Simulation summary

r²SCAN predicts that orthorhombic IrOsTa in Cmmm has a volume of 15.2 Å³ per atom.
HSE06+D3 predicts that monoclinic Cd₂BiCl₇ in P2₁ has a volume of 29.5 Å³ per atom.
r²SCAN gives hexagonal diamond Sn in P63/mmc (no spin) a volume of 35.4 Å³ per atom. In experiments on Sn (I41/amd), the volume is 27.06 Å³/atom (298 K, diffraction).
r²SCAN predicts that orthorhombic Ru₂Cr in Cmcm has a volume of 13.3 Å³ per atom.
r²SCAN gives hexagonal RhMnB in P6̄2m a volume of 11.1 Å³ per atom.
r²SCAN gives orthorhombic WLuN₃ in Pnma a volume of 11.5 Å³ per atom.
r²SCAN+rVV10 predicts that tetragonal TaScO₃S in P4/nmm has a volume of 11.6 Å³ per atom.
r²SCAN+U gives trigonal VMg₅O₆ in P3̄m1 a volume of 9.4 Å³ per atom.
r²SCAN predicts that MAB phase Mn2AlB2 in Cmmm has a volume of 9.6 Å³ per atom. Experimentally, Mn2AlB2 (Cmmm) has a volume of 9.35 Å³/atom (diffraction).
r²SCAN predicts that tetragonal CrVTaB₂ in I4/m has a volume of 10.4 Å³ per atom.
r²SCAN predicts that tetragonal SnNbRh₂ in I4/mmm has a volume of 16.1 Å³ per atom.
r²SCAN gives tetragonal Ir₃Te in P4/nmm a volume of 19.8 Å³ per atom.
HSE predicts that trigonal CoZn₃O₄ in P3m1 has a volume of 11.9 Å³ per atom.
r²SCAN predicts that rhombohedral V₂MnS₃ in R3̄c has a volume of 16.1 Å³ per atom.
r²SCAN+rVV10 gives orthorhombic GaAg₃SrSe₄ in Pca2₁ a volume of 25.3 Å³ per atom.
GGA-PBEsol predicts that hexagonal Fe₄WNb in P6₃mc has a volume of 12.1 Å³ per atom.
r²SCAN+U predicts that tetragonal FeRbSiO₄ in I4̄ has a volume of 17.1 Å³ per atom.
r²SCAN+rVV10 predicts that triclinic RhCoFeSbAs₄ in P1 has a volume of 16.6 Å³ per atom.
r²SCAN gives trigonal Mo₈Co₃N₁₂ in P3̄1m a volume of 9.9 Å³ per atom.
r²SCAN predicts that Ga2HfO3 in P21/c has a volume of 14.0 Å³ per atom.
r²SCAN+rVV10 predicts that trigonal Hg₂OS in P3 has a volume of 22.7 Å³ per atom.
HSE predicts that cubic Rh₃B₇O₁₃Br in F4̄3c has a volume of 9.2 Å³ per atom.
r²SCAN gives hexagonal Nb₃ScB₈ in P6/mmm a volume of 9.3 Å³ per atom.
r²SCAN+rVV10 gives tetragonal Cu₄LaO₄ in P4/mmm (spin polarisation off) a volume of 14.6 Å³ per atom.